{"formula": "Cu3Mg3HgSbO8", "sg": "R-3m, no. 166", "xc": "HSE06 hybrid DFT", "calculated band gap [eV]": 2.63}
{"formula": "TlGaO2(OH)2", "sg": "Cm, no. 8", "xc": "HSE06 hybrid DFT", "calculated band gap [eV]": 2.69}
{"formula": "HfCo2", "sg": "P6_3/mmc, no. 194", "xc": "r2SCAN meta-GGA", "calculated band gap [eV]": 0.00}
{"formula": "KBaHgSeSF", "sg": "Pmmn, no. 59", "xc": "HSE06 hybrid DFT", "calculated band gap [eV]": 1.75}
{"formula": "ZnBeSiO4", "sg": "R3, no. 146", "xc": "DD-r2SCANH with spin-orbit coupling", "calculated band gap [eV]": 8.19}
{"formula": "ordered Hg0.8Cd0.2Te0.2S0.8", "sg": "I-4, no. 82", "case": "start: HSE06", "xc": "GW (G0W0@HSE06)", "calculated band gap [eV]": 0.78}
{"formula": "SrMg2As2", "sg": "P63/mmc", "xc": "HSE06 hybrid DFT", "calculated band gap [eV]": 1.69}
{"formula": "Ga2S3", "sg": "Cmc21", "xc": "DD-RSH-CAM with spin-orbit coupling", "calculated band gap [eV]": 3.94, "experiment": "Ga2S3 (α, monoclinic, Cc): optical gap = 3.44 eV"}
{"formula": "NiCr2O7 (nickel dichromate)", "sg": "P2_1, no. 4", "xc": "r2SCAN+U", "calculated band gap [eV]": 2.38}
{"formula": "ZnC2O4·2H2O", "sg": "C2/c", "xc": "r2SCAN meta-GGA", "calculated band gap [eV]": 3.61}
{"formula": "half-Heusler LiMgSb", "sg": "F-43m, no. 216", "xc": "HSE06 hybrid DFT", "calculated band gap [eV]": 1.66}
{"formula": "Ga2Ge2S5", "sg": "Pna2_1, no. 33", "case": "start: r²SCAN", "xc": "GW (G0W0@r2SCAN)", "calculated band gap [eV]": 3.09}
{"formula": "Sr5Co2N4", "sg": "P4/ncc, no. 130", "xc": "HSE06 hybrid DFT", "calculated band gap [eV]": 1.39}
{"formula": "Li4Mg4Ge3Se12", "sg": "Pc, no. 7", "xc": "HSE06 hybrid DFT", "calculated band gap [eV]": 2.78}
{"formula": "YPdSb", "sg": "P6_3mc, no. 186", "xc": "r2SCAN+rVV10", "calculated band gap [eV]": 0.00}
{"formula": "AgAlO2 (silver aluminate)", "sg": "Pna2_1, no. 33", "xc": "HSE06 hybrid DFT", "calculated band gap [eV]": 2.39, "experiment": "band gap = 2.83 eV"}
{"formula": "YPtNbO6", "sg": "Pna2_1, no. 33", "xc": "HSE06 hybrid DFT", "calculated band gap [eV]": 2.81}
{"formula": "MnGa3Nb11WO36", "sg": "P1, no. 1", "xc": "HSE06 hybrid DFT", "calculated band gap [eV]": 2.99}
{"formula": "NiTi2O6", "sg": "P4_2/mnm, no. 136", "xc": "r2SCAN meta-GGA", "calculated band gap [eV]": 0.00}
{"formula": "Ca3CuAsSe2", "sg": "P6_3/mmc, no. 194", "xc": "HSE06 hybrid DFT", "calculated band gap [eV]": 1.03}
{"formula": "ScNb2O6", "sg": "P21/c", "xc": "r2SCAN meta-GGA", "calculated band gap [eV]": 0.00}
{"formula": "Ir2N", "sg": "P6_3/mmc, no. 194", "xc": "HSE06 hybrid DFT", "calculated band gap [eV]": 0.00}
{"formula": "MgRh5In4", "sg": "C2/m, no. 12", "xc": "r2SCAN meta-GGA", "calculated band gap [eV]": 0.00}
{"formula": "Al3AsP2", "sg": "Cmc2_1, no. 36", "xc": "an optimally tuned hybrid with spin-orbit coupling", "calculated band gap [eV]": 2.81}